Simulation summary

Mg24Zn7MoTe32 (space group P-42m)
functional: r²SCAN+rVV10
remark: the magnetic order is undecided
largest atomic moment: 2.80 μB
magnetisation: 0.02 T
lead of parallel spins over the best other order: 0.0 meV per magnetic atom

FeB2O4 (space group C2/c)
functional: r2SCAN
largest atomic moment: 3.51 μB
magnetisation: 0.00 T
lead of parallel spins over the best other order: -10 meV per magnetic atom

triclinic Ca7Ir16VO48 (space group #1)
functional: r2SCAN
largest atomic moment: 0.98 μB
magnetisation: 0.04 T
lead of parallel spins over the best other order: -42 meV per magnetic atom

quadruple perovskite calcium copper titanate
functional: r2SCAN
largest atomic moment: 0.64 μB
magnetisation: 0.00 T
lead of parallel spins over the best other order: -6 meV per magnetic atom
measured: ordered moment = 0.796 μB (for Cu, 2 K, four-circle neutron diffraction)